{"compound": "Ru-Pt compound Ru2Pt", "space_group": "Immm", "method": "r2SCAN meta-GGA", "remark": "without LO-TO splitting", "highest Γ-point phonon frequency [cm^-1]": 208}
{"compound": "Ta-Rh-Pt compound TaRhPt2", "space_group": "P4/mmm", "method": "GGA-PBEsol", "atomic volume [Å³/atom]": 15.0}
{"compound": "rubidium sulphide", "space_group": "P4_2/mnm", "method": "HSE06 hybrid DFT", "theoretical min. direct gap [eV]": 2.085}
{"compound": "PtCuGa2", "space_group": "I-4m2", "method": "r2SCAN meta-GGA", "E_f [eV/atom]": -0.34}
{"compound": "Ni3Au3Ag2", "space_group": "Fmm2", "method": "HISS", "remark": "doubtful: the cell isn't fully relaxed", "DOS within ~0.4 eV of E_F [states/eV per atom]": 0.285, "electron spin polarization in an energy window around E_F [%]": 0.14, "maximum local spin moment [Bohr magnetons]": 1.005, "energy of mixing ΔE_mix (reference states: Au3Ag and Ni3Ag, both in space group Pmm2) [meV atom⁻¹]": 48.44}
{"compound": "Cd2Hg3STe4", "space_group": "Cm", "system": "-0.8% uniaxial strain parallel to [010]", "method": "r2SCAN meta-GGA", "unit cell dimension a [Å]": 23.68, "length of lattice vector b [Å]": 4.523, "unit-cell edge length c [Å]": 6.440, "volumetric mass density [g/cc]": 6.847, "mean nearest-neighbour (NN) spacing [Å]": 2.721, "shortest center-to-vertex distance in the Cd coordination polyhedron [Å]": 2.546}
{"compound": "RbKLi2Se2 (rubidium potassium lithium selenide)", "space_group": "P4mm", "method": "r²SCAN+D3(BJ)", "E_f [eV/atom]": -1.43}
{"compound": "zinc-blende gallium(III) arsenide", "method": "PBEsol+D3", "atomic volume [Å³/atom]": 22.8, "experiment": "volume = 22.59 Å³/atom (diffraction)"}
{"compound": "HfCoGe2Si2", "space_group": "R3m", "method": "HSE06 hybrid DFT", "atomic volume [Å³/atom]": 16.0}
{"compound": "Ti-Rh-Ir-Al compound TiRhIr2Al8", "space_group": "P4/mmm", "method": "HSE12s", "DOS within ~0.4 eV of E_F [states/eV per atom]": 0.338}
{"compound": "Sc-Ti-Au-Ga compound ScTiAuGa", "space_group": "P4mm", "system": "constrained to the ScTiIrGa lattice", "method": "r2SCAN meta-GGA", "electron-phonon resistivity at 300 K [μΩ cm]": 41.4}
{"compound": "Mo-Au compound MoAu3", "space_group": "R-3m", "method": "MACE-MPA-0 (machine-learned potential)", "remark": "without LO-TO splitting", "highest Γ-point phonon frequency [cm^-1]": 162}
{"compound": "Bi4O7 (bismuth oxide)", "space_group": "P-1", "system": "-3% (100) biaxial strain", "method": "r2SCAN meta-GGA", "theoretical min. direct gap [eV]": 1.581, "experiment": "unstrained Bi4O7 (P-1): band gap = 1.89 eV (optical gap quoted from earlier work)"}
{"compound": "Hf2Cu3Ga", "space_group": "R-3m", "method": "GGA-PBEsol", "DOS within ~0.2 eV of E_F [states/eV per atom]": 0.983, "electron spin polarization in an energy window around E_F [%]": 38.92, "G_H [GPa]": 68.06, "Hill-averaged Young's modulus [GPa]": 176.8, "second-order elastic constant C11 [GPa]": 241.2, "second-order elastic constant C12 [GPa]": 97.98}
{"compound": "TiAl3-type Pd3In", "space_group": "I4/mmm", "method": "HSE12s", "atomic volume [Å³/atom]": 16.0}
{"compound": "Zr-Ta-Nb-Ru compound ZrTaNbRu3", "space_group": "P4mm", "method": "GGA-PBEsol", "remark": "without LO-TO splitting", "highest Γ-point phonon frequency [cm^-1]": 219}